DFT results

compound  space group  system  method  remark  ε(0)  observed
ordered Al1.5In0.5SSe2  P1, triclinic  -  r2SCAN  -  9.6  -
SrHfO3 (strontium hafnate)  R-3c, rhombohedral  -  r2SCAN  -  50.1  SrHfO3 (orthorhombic perovskite, Pnma): static permittivity = 26.2 (300 K, parallel-plate capacitance)
ZnTe (zinc telluride)  -  +1.5% shear strain between [110] and [001]  r2SCAN  -  10.5  unstrained ZnTe (zincblende, F-43m): static permittivity = 10.4
NaSnCl3 (sodium tin trichloride)  R3c, rhombohedral  -  r2SCAN  -  6.9  -
Mg2AgInSe4  I-42m  +0.75% biaxial strain in the (100) plane  PBEsol  doubtful  9.3  -
B2GaAl2N5  I-4m2, tetragonal  -  r2SCAN  -  11.2  -
RbK2LaBr6  R3, rhombohedral  -1% biaxial strain in the (0001) plane  PBEsol  -  5.6  -
Li7TaO6  R3  +2.4% uniaxial strain along [0001]  PBEsol  -  13.8  -
ordered Ba0.5Sr0.5CaOTe  P3m1, trigonal  +3.6% biaxial strain in the (0001) plane  r²SCAN+D4  -  17.9  -
Ba4TeSe3  R-3m  -  PBEsol  -  13.7  -
RbBa2TaO5  Immm, orthorhombic  -  PBEsol  doubtful: two programs disagree under PBEsol  31.7  -
GaAl6BN8  F-43m  -  PBEsol  -  9.9  -
CaSnTe2  R-3m, rhombohedral  -  PBEsol  doubtful  32.4  -
chalcopyrite CuBSe2  -  -3% uniaxial strain along [110]  PBEsol  -  10.9  -
antifluorite lithium telluride  Fm-3m, cubic  -1% biaxial strain in the (001) plane  PBEsol  -  8.2  -
ordered Cs0.25K0.25Rb0.5LiTe  I4mm, tetragonal  -0.75% biaxial strain in the (001) plane  PBEsol  -  8.6  -
SnPbTi2O6  I4mm, tetragonal  -  PBEsol  doubtful: two programs disagree under PBEsol  45.5  -
Li2AgPSe2S2  Fmm2, orthorhombic  -  r²SCAN+D4  -  8.1  -
CsLi2P  Pmmn, orthorhombic  -  PBEsol  doubtful  13.3  -
Sn2SiN4  P21/m  -  r2SCAN  -  11.1  -
NaAlAsH  P6_3mc, hexagonal  +2% uniaxial strain along [11-20]  r2SCAN  -  10.2  -
SnC  P42/mnm  -  r²SCAN+D3(BJ)-ATM  doubtful  12.4  -
Li2GaScO4  P2/m  -  r²SCAN+D3(BJ)  -  19.0  -
InAl2NP2  Imm2  -  PBEsol  doubtful  12.6  -
NaCaAlH6  F-43m, cubic  -  r2SCAN  -  15.6  -
BaCa8P6  R-3  -  PBEsol  -  16.5  -
BeCu2Cl4  I-42m, tetragonal  at 16 GPa  r2SCAN  -  5.3  -
LaYV2O8  I-4m2, tetragonal  at 3 GPa  PBEsol  -  11.8  -
Cs2PtCl2Br2  Pmm2, orthorhombic  -1% biaxial strain in the (001) plane  PBEsol  -  5.2  -
ZnAlBO4  I-4, tetragonal  +1.6% biaxial strain in the (001) plane, other dimensions held  PBEsol  -  7.4  -
Cs2CdSnCl6  Fm-3m  -  PBEsol  -  18.2  -
chalcopyrite-type ZGP  -  -1.5% biaxial strain in the (001) plane, other dimensions held  PBEsol  doubtful  13.5  unstrained ZnGeP2 (chalcopyrite, I-42d): static permittivity = 11.48